First-principles data

In experiments on MnMoO4 (C2/m), the volume is 14.23 Å³/atom (diffraction). According to r²SCAN+U, manganese molybdenum oxide (MnMoO4) (I4_1/a, #88) has a volume of 11 Å³ per atom.
At the DFT-r2SCAN level, titanium carbide (Ti6C5) (C2/m, #12) shows a phonon-limited resistivity at 300 K of 16 μΩ cm.
According to DFT-r2SCAN, the (0001) surface of KZnAs (P63/mmc) has a surface energy of 0.5 J/m².
According to r²SCANh, yttrium magnesium aluminum carbide (YMg5Al9C10) (Cm, #8) has a static dielectric constant of 22.